DFT results

We ran HISS on Fe3Co2Ni (P3m1, trigonal) (remark: not the ground state) and found that its computed band-gap energy is 0.00 eV.
When the (10-10) Sc3PdAl3Si2 surface (P-62m, hexagonal) (17.1 Å slab) is calculated with WC, the computed band-gap energy is 0.00 eV.
When the (010) ScAsTe surface (Pnma, orthorhombic) (7.8 Å slab) is calculated with hybrid DFT (HSE06), the computed band-gap energy is 0.87 eV.
When the (110) surface of Ag2CuAl4 (Imm2) (11.3 Å film) is calculated with hybrid DFT (HSE06), the computed band-gap energy is 0.00 eV.
When the (11-20) surface of Mg3Ga (P-6m2) (4.8 Å film) is calculated with hybrid DFT (HSE06), the computed band-gap energy is 0.00 eV.
When MgMnPd6 (I4mm, tetragonal) is calculated with DFT (r2SCAN), the computed band-gap energy is 0.00 eV.
We ran DFT (r2SCAN) on a (10-10) film of CdO (about 13 Å thick) and found that its computed band-gap energy is 0.43 eV.
When Sc5SiSe4 (I4/m) is calculated with WC, the computed band-gap energy is 0.00 eV.
We ran hybrid DFT (HSE06) on the (100) surface of RaCd2P2 (I4/mmm) (8.5 Å film) and found that its computed band-gap energy is 0.46 eV.
We ran hybrid DFT (HSE06) on a (101) thin film of Sr2Sb2Te (thickness t ≈ 12 Å (ordered-cell indices)) (remark: doubtful) and found that its computed band-gap energy is 0.41 eV.
We ran N12-SX on the (101) surface of Ga2Te5 (I4/m) (5.1 Å film) and found that its computed band-gap energy is 1.55 eV. In experiments on Ga2Te5 (I4/m), the smallest direct gap is 1.36 eV (film, optical absorption corrected for scattering).
When La3Cu2Zn (P4/mmm, tetragonal) is calculated with r2SCAN+D4+SOC, the computed band-gap energy is 0.00 eV.